DFT results

magnesium hafnium nitride MgHfN2 (space group I41/amd) | DD-RSH-CAM | calculated Eg 1.90 eV
In3BN3P (space group P3m1), biaxially strained by -1% in the (11-20) plane | N12 (remark: without LO-TO splitting) | maximum zone-center phonon frequency (no LO-TO splitting) 964 1/cm
ScBrI2 (space group C2/m), at a pressure of 6 GPa | MACE-MPA-0+D3(BJ) (machine-learned potential) (remark: without LO-TO splitting) | maximum zone-center phonon frequency (no LO-TO splitting) 293 1/cm
ScZrZn4Ga2 (space group P-6m2) | r2SCAN | ΔEf -0.27 eV/atom
HfPtCuIn (space group F-43m) | mBEEF | calculated Eg 0.00 eV
Al3Si2N3O4 (space group I-4m2) | HSE06 | volume per atom 8.7 Å3/atom
Ni-Pt-Fe compound NiPt5Fe2 (space group I4/mmm), -3.6% equibiaxial strain in (001), other strain components zero | r2SCAN | net magnetization 1.18 μB per atom
NiAs-type IrSn (space group P63/mmc), +0.5% biaxial strain in the (11-20) plane | PBEsol | volume per atom 19.3 Å3/atom [experiment: unstrained IrSn (P63/mmc): volume 19.05 Å³/atom (diffraction)]
vanadium tantalum tungsten germanide V2TaWGe8 (space group P-1) | HSE06 | ΔEf -0.11 eV/atom
scandium indium yttrium nitride Sc2InYN4 (space group R3m) | HSE06 | calculated smallest direct gap 2.632 eV
potassium barium tantalum oxide K2BaTa2O7 (space group I4/mmm) | PBEsol (remark: doubtful: two programs disagree under PBEsol) | ε(0) 40.1
tin lead oxide SnPb2O4 (space group P1) | rev-vdW-DF2 | volume per atom 18.1 Å3/atom
Zr2SnGeO8 (space group Cmmm) | r2SCAN | K0 218 GPa
ZrGe (space group Fm-3m) | r²SCAN-L | volume per atom 20.5 Å3/atom
CoSn4 (space group Ccce) | LDA | N(E) within ~0.4 eV of EF 0.432 states/eV per atom
lead selenide PbSe2 (space group Pnnm) | sX-LDA | calculated Eg 0.50 eV
zirconium tin selenide ZrSn3Se8 (space group P2/m) | rVV10 | ΔEf -0.53 eV/atom
Ru-Ni-Cu-Al compound RuNiCuAl3 (space group P4mm) | HSE06 | ΔEf -0.65 eV/atom
V-Ru-Zn compound VRu2Zn (space group P4/mmm), uniaxial strain ε = -0.5% along [110] | HSE03 | lowest q = 0 optical phonon frequency ν_opt (minus sign if imaginary) 97.26 1/cm
Ag2CdGeSe2Te2 (space group C2) | r²SCAN+SOC | ΔEf -0.28 eV/atom
Ti-Zr compound TiZr4 (space group R-3m) | HSE06 | volume per atom 21.9 Å3/atom
Y-Hf-Ti-Ir compound Y2Hf3TiIr4 (space group C222) | PBEsol | K0 151 GPa
Al2GeSe (space group I-42d), biaxially strained by +1% in the (001) plane | EV93 | calculated Eg 1.70 eV
lanthanum aluminum selenide LaAlSe2 (space group Pmn21) | HSE06 | calculated Eg 1.65 eV
Ag-Ti-Al compound Ag3TiAl4 (space group P4/mmm), in the unit cell of Ag3CoAl4 | LDA (VWN) | N(E) within ~0.2 eV of EF 0.322 states/eV per atom
sodium aluminum phosphide Na3AlP2 (space group Ibam) | r2SCAN | ΔEf -0.66 eV/atom
Cd5S3Se2 (space group I-4m2), uniaxial strain ε = -2% along [001] | Stillinger-Weber (force field) | strain energy Es 2.563 meV per atom | tension-positive uniaxial stress -1.568 GPa
In2AlGaSe4 (space group C2) | MACE-MPA-0 (machine-learned potential) | volume per atom 28.3 Å3/atom
Ga3Al3B2P8 (space group R3m) | PBEsol | ΔEf -0.29 eV/atom
Ti3TaNi2 (space group Fmm2), on the lattice of Zr3TaNi2 | HSEsol | N(E) within ~0.2 eV of EF 0.786 states/eV per atom
Zr3As2O3 (space group Cmcm) | B3PW91 | calculated Eg 1.12 eV
Y-Ni-Zn compound YNi2Zn (space group R-3m) | BLYP | ΔEf -0.48 eV/atom